First-principles data

Experiment gives Ba2YbTaO6 (Fm-3m) a volume of 14.77 Å³/atom (diffraction). When cubic double perovskite Ba2YbTaO6 is calculated with LDA, the volume is 14.2 Å^3/atom. In experiments on LaSe (Fm-3m), the volume is 27.82 Å³/atom (diffraction). We ran revPBE+D3 on B1 LaSe and found that its volume is 27.1 Å^3/atom. Measurements on Tl6SI4 (P4/mnc) find a formation enthalpy of -595 kJ/mol, or -0.561 eV per atom (at 298 K, by electromotive force measurements). When Tl6SI4 (space group P4/mnc) is calculated with GGA-PBE, the ΔH_f is -0.59 eV/atom. In experiments on Tl2SeO4 (Pnma), the formation enthalpy is -151 kcal/mol, or -0.935 eV/atom (298 K). We ran r²SCAN+rVV10, corrected for spin-orbit coupling on beta-K2SO4-type Tl2SeO4 and found that its ΔH_f is -0.88 eV/atom. In the lab, HoFeO3 (Pnma) shows a band gap of 2.07 eV (orthorhombic GdFeO3-type perovskite, powder, 300 K, UV-Vis-NIR absorption). When orthorhombic HoFeO3 is calculated with r²SCAN0 (remark: 4f levels left out), the theoretical smallest valence-to-conduction band separation at the same k-point is 5.14 eV. When alpha-Ca is calculated with BLYP, the magnetic moment is 0.00 μB/atom. When enargite-type Cu3PS4 is calculated with HSE, the ΔH_f is -0.40 eV/atom. When Mn3B4 (space group Immm) is calculated with r²SCAN, the magnetic moment is 1.01 μB/atom. As measured, Ti2GeC (P63/mmc) has a bulk modulus of 211 GPa (298 K, compression). When Ti2GeC MAX phase (space group P63/mmc) is calculated with PET-MAD, Reuss's bound at 300 K, on a structure that the potential relaxed and DFT didn't, the bulk modulus B is 131 GPa. Experiment gives MoO3 (Pnma) a = 13.856, b = 3.698, c = 3.962 Å (diffraction, on the paper's own axes). When α-MoO3 (space group Pnma) is calculated with BEEF-vdW, the a is 15.521 Å, the unit-cell edge length b is 3.677 Å and the c is 4.027 Å. Measurements on Cr (Im-3m) find a volume of 11.99 Å³/atom (diffraction). We ran vdW-DF3-opt2 on bcc Cr and found that its volume is 11.4 Å^3/atom. We ran r²SCAN0 on Ba2GdInTe5 (space group Cmc21) (remark: in its own antiferromagnetic order) and found that its magnetic moment is 0.00 μB/atom. We ran RPBE on Heusler Rh2MnGe and found that its volume is 14.3 Å^3/atom. As measured, BaZrS3 (Pnma) has a band gap of 1.83 eV (distorted perovskite, powder, diffuse reflectance and transmittance). When perovskite BaZrS3 (lattice parameters and atomic positions from r2SCAN+rVV10) is calculated with HLE17, the theoretical band gap E_g is 1.39 eV. In experiments on MnGeO3 (Pbca), a = 5.437, b = 19.245, c = 9.228 Å (diffraction, on the paper's own axes). When orthopyroxene MnGeO3 is calculated with r²SCAN0, the a is 5.448 Å, the unit-cell edge length b is 19.205 Å and the c is 9.228 Å. Measurements on AgNbO3 (Pbcm) find a volume of 12.15 Å³/atom (292 K, diffraction). When orthorhombic perovskite AgNbO3 (space group Pbcm) is calculated with rev-vdW-DF2, the volume is 12.3 Å^3/atom. We ran GGA-PBE on BaEr2ZnO5 (space group Pnma) and found that its electronic dielectric constant is 4.52. When MgBr2 (P-3m1) is measured, the formation enthalpy is -1.811 eV/atom (powder, 298 K, solution calorimetry). We ran r²SCAN-L on MgBr2 (space group P-3m1) and found that its ΔH_f is -1.63 eV/atom. We ran r²SCAN+D4 on Ti2Ga (space group P63/mmc) and found that its spin moment at the Ti site is 1.03 μB. When RuO2 (rutile, P42/mnm) is measured, the band gap is 0 eV (metallic, no gap). We ran r²SCAN on pyrite-type RuO2 and found that its theoretical band gap E_g is 0.00 eV. As measured, Co2MnSn (Fm-3m) has an ordered moment of 0.75 μB (L2_1, for Co) and an ordered moment of 4 μB (L2_1, for Mn). We ran HSE on Co2MnSn (space group Fm-3m) and found that its spin moment at the Co site is 1.77 μB and its spin moment at the Mn site is 4.04 μB. As measured, NaClO3 (P213) has a bulk modulus of 25.9 GPa (single crystal, 298 K, from single-crystal elastic constants). When cubic NaClO3 is calculated with BLYP, the bulk modulus B is 22 GPa. When NiWO4 (space group P2/c) (lattice parameters and atomic positions from r2SCAN+U) is calculated with r²SCAN+U with independent particles and HSE06's gap, at 589 nm, the refractive index (RI) is 2.36 and the optical birefringence is 0.139. In experiments on HoVO4 (I41/amd), the bulk modulus is 143 GPa (powder, high-pressure X-ray diffraction in argon). When HoVO4 (space group I41/amd) is calculated with vdW-DF3-opt2, the bulk modulus B is 143 GPa. As measured, Mg2Pb (Fm-3m) has a = 6.836 Å (antifluorite, 298 K). We ran PBE0 on Mg2Pb (space group Fm-3m) and found that its a is 6.828 Å. Experimentally, FeSiO3 (Pbca) has a = 5.237, b = 18.418, c = 9.078 Å (297 K, diffraction, on the paper's own axes). When FeSiO3 orthopyroxene is calculated with PBE+U, the a is 5.367 Å, the unit-cell edge length b is 18.657 Å and the c is 9.287 Å. As measured, CaCO3 (R-3c) has a static permittivity of 8.2 (calcite). We ran r²SCANh on calcite (CaCO3) and found that its static dielectric constant is 8.2. Measurements on NaBr (Fm-3m) find a band gap of 7.5 eV (rock-salt, approximate). We ran CAM-B3LYP on rocksalt NaBr (space group Fm-3m) (lattice parameters and atomic positions from r2SCAN+rVV10) and found that its theoretical smallest valence-to-conduction band separation at the same k-point is 8.31 eV. We ran r²SCAN+rVV10 on L12 FeNi3 (space group Pm-3m) and found that its ΔH_f is -0.13 eV/atom. As measured, Bi4Ge3O12 (I-43d) has a static permittivity of 16 (cubic, single crystal, unclamped). We ran HSE on Bi4Ge3O12 (space group I-43d) and found that its static dielectric constant is 14.1. When LiGaS2 (Pna21) is measured, a = 6.513, b = 7.863, c = 6.218 Å (diffraction, on the paper's own axes). We ran AM05 on LiGaS2 (space group Pna21) and found that its a is 6.536 Å, its unit-cell edge length b is 7.889 Å and its c is 6.245 Å. We ran optB86b-vdW on Na3Li(SO4)2·6H2O (space group R3c) and found that its bulk modulus B is 33 GPa.